Computed values

Crystal & Symmetry & System & Theory & Remark & Result & expt. \\
\hline
InGa2AlO6(100) surface & C2/c, #15 & 9.3 Å film & DFT-HSE06 & - & avg. NN distance rNN 1.847 Å; z_max − z_min of the slab's atomic positions 7.200 Å; min. internuclear distance 1.792 Å & - \\
GdYCuO4 & Cmcm & - & DFT-PBEsol & - & density 7.216 g cm⁻³; avg. NN distance rNN 2.099 Å; a 5.428 Å; length of lattice vector b 11.68 Å; c-axis lattice parameter 5.428 Å; mean bond length at the Gd site for 4-fold coordination 2.257 Å & - \\
La2Cs2SeSTe2 & Pm & - & DFT-HSE06 & - & computed Eg 2.33 eV & - \\
Cs2MoBr6 & Fm-3m & - & DFT-r2SCAN & - & a 10.82 Å & a = 10.7 Å (cubic) \\
La6In2Sb & - & (10-10) film, about 8 Å thick (on the ordered crystal's own axes), with Zn for the outermost In & PBEsol+SOC & - & D(E) averaged from about 0.2 eV below to about 0.2 eV above EF 1.695 states/eV per atom & - \\
CoCuF6 & C2/m & - & HISS & doubtful: the run may have ended in a false, metastable or unconverged electronic or spin state & computed largest Eg near the Fermi energy 3.434 eV; computed energy gap between occupied and unoccupied states 3.434 eV & - \\
CaZnAl & C2/m & Au substituting for Zn, 1 in 12 & DFT (LDA) & doubtful: it includes the strain energy of another functional's geometry & substitution energy -1.22 eV & - \\
rutile magnesium fluoride(110) surface & P4_2/mnm, #136 & 13.1 Å film & HISS & - & computed Eg 9.46 eV & bulk MgF2 (P42/mnm): band gap = 12.4 eV (reflectance) \\
Sc3RhAl3Sn2 & - & (10-10)-oriented film, about 12 Å thick (on the ordered crystal's own axes), with Lu for the outermost Sc & DFT-HSE06 & - & computed Eg 0.00 eV & - \\
RbCaVI5Cl & P1 & - & DFT-PBEsol & - & highest spin moment of any atom 1.936 μB; mixing enthalpy with respect to P312 RbCaVCl6 and P312 RbCaVI6 -4.457 meV/atom & - \\
ZnBr2 (zinc bromide) & - & 2D form & DFT (LDA) & - & electron affinity (EA) 3.66 eV & - \\
Ag4GeSb3Te8 & R-3m & Se substituting for Te (next to 3 Ag and 3 Sb), 12.5% Se & DFT-r2SCAN & - & D(E) averaged from about 0.4 eV below to about 0.4 eV above EF 0.257 states/eV per atom & - \\
Mg2Sc6O & Fm-3m & Ni substituting for Mg, 1 in 8 & DFT-HSE06 & - & D(E) averaged from about 0.4 eV below to about 0.4 eV above EF 0.698 states/eV per atom & - \\
YInSe2 & R-3m, #166 & Sn-for-Y substitution, 1 in 7 & MACE-MPA-0 (machine-learned potential) & - & substitution energy 3.82 eV & - \\
RbCl2 & I4/mmm & (100) surface, 6.7 Å film & r2SCAN+SOC & doubtful: it includes the strain energy of another functional's geometry & surface energy γ 0.28 J m-2 & - \\
Hf4C2AsTe & P-6m2, #187 & - & vdW-DF-cx & - & D(E) averaged from about 0.4 eV below to about 0.4 eV above EF 0.331 states/eV per atom & - \\
NbW2Mo5 & I4/mmm & neutral W vacancy, 32-atom cell, from the pure elements & DFT-PBEsol & - & E_f 3.94 eV & - \\
Mn3CoAl4 & P4/mmm & Ge substituting for Al (12-fold site), 1 in 16 & DFT-r2SCAN & - & substitution energy 0.58 eV & - \\
1T-CrTe2 & P-3m1 & sheet, 2 layers & rev-vdW-DF2 & - & avg. NN distance rNN 2.685 Å; thickness between the outermost atoms 9.294 Å; mean spacing of neighbouring layers 6.111 Å & - \\
WSi7C8 & Pm, #6 & B-for-C substitution (site 2 of 8), 1 in 16 & DFT-PBEsol & - & substitution energy 1.10 eV & - \\
HfTiCoIn & P4mm & - & DFT-r2SCAN & doubtful: it includes the strain energy of another functional's geometry & enthalpy of formation -0.26 eV/atom & - \\
CoNi5Ge2 & Pbam, #55 & - & DFT-PBEsol & - & D(E) averaged from about 0.4 eV below to about 0.4 eV above EF 0.845 states/eV per atom; spin polarisation in the vicinity of the Fermi level -23.77 %; highest spin moment of any atom 0.581 μB & - \\
Co2N (dicobalt nitride) & Pnnm, #58 & - & DFT-PBEsol & - & enthalpy of formation -0.06 eV/atom & - \\
Zr4FeCo & I422 & Mo substituting for Zr, 1 in 16 & DFT-HSE06 & - & D(E) averaged from about 0.4 eV below to about 0.4 eV above EF 0.652 states/eV per atom & - \\